| Formula | Symmetry | Case | Method | Remark | Result | observed |
|---|---|---|---|---|---|---|
| BiGaSe$_4$ | Cmmm | - | WC | - | density of electronic states g(E) within roughly 0.2 eV on either side of the Fermi level 0.949 states/eV per atom | - |
| Cu$_2$AgIr$_3$ | P3m1 | cell parameters taken from Co$_3$AgCu$_2$ | DFT (r2SCAN) | - | density of electronic states g(E) within roughly 0.2 eV on either side of the Fermi level 0.667 states/eV per atom | - |
| MoCu5 | P-62m | on the lattice of MoPd5 | HISS | - | density of electronic states g(E) within roughly 0.2 eV on either side of the Fermi level 0.551 states/eV per atom | - |
| Ga$_2$Au$_2$LaMg$_2$ | R$\bar{3}$m | cell parameters taken from Mg$_2$HfAu$_2$Ga$_2$ | LAK | - | density of electronic states g(E) within roughly 0.2 eV on either side of the Fermi level 0.508 states/eV per atom | - |
| Ga$_2$Ag$_2$ScSr | P$\bar{3}$m1 | +2.25% [0001] uniaxial strain | TPSS | - | density of electronic states g(E) within roughly 0.2 eV on either side of the Fermi level 0.537 states/eV per atom; E$_{strained}$ − E$_{unstrained}$ 2.467 meV/atom; applied uniaxial stress (σ > 0 for tension) 1.881 GPa | - |
| SnRh$_2$U$_2$ | P4/mbm | +4.5% (001) biaxial strain, out-of-plane dimension fixed | DFT (PBEsol) | - | density of electronic states g(E) within roughly 0.2 eV on either side of the Fermi level 2.528 states/eV per atom; spin polarization around the Fermi energy 63.48 %; maximum local spin moment 1.451 μ_B; E$_{strained}$ − E$_{unstrained}$ 72.16 meV/atom; ⟨σ$_∥$⟩ (tension positive) 11.47 GPa | unstrained SnRh2U2 (P4/mbm): ordered moment = 0.5 μB (single crystal, for U, single-crystal neutron diffraction) |
| Pd2NiIn4 | R-3m | - | r2SCAN+rVV10 | - | density of electronic states g(E) within roughly 0.2 eV on either side of the Fermi level 0.462 states/eV per atom | - |
| Sr4AuZn3 | Pmm2 | -1% biaxial strain in the (001) plane | AM05 | - | density of electronic states g(E) within roughly 0.2 eV on either side of the Fermi level 0.765 states/eV per atom | - |
| InPSTe$_2$ | Imm2 | 0.5 GPa | hybrid DFT (HSE06) | doubtful | density of electronic states g(E) within roughly 0.2 eV on either side of the Fermi level 0.222 states/eV per atom | - |
| NiRh$_4$Zr$_3$ | P4/mmm | - | DFT (PBEsol) | doubtful: the average over energy may be far from the value at the Fermi level itself, and can even change the other way | density of electronic states g(E) within roughly 0.2 eV on either side of the Fermi level 0.587 states/eV per atom | - |
| bismuth nickelate | Pm$\bar{3}$m | - | DFT (r2SCAN) | - | density of electronic states g(E) within roughly 0.2 eV on either side of the Fermi level 0.235 states/eV per atom; relative energy vs. the R$\bar{3}$c polymorph 75.86 meV/atom | - |
| Pt$_5$Yb | Cm | - | MS-PBEl | - | density of electronic states g(E) within roughly 0.2 eV on either side of the Fermi level 0.838 states/eV per atom | - |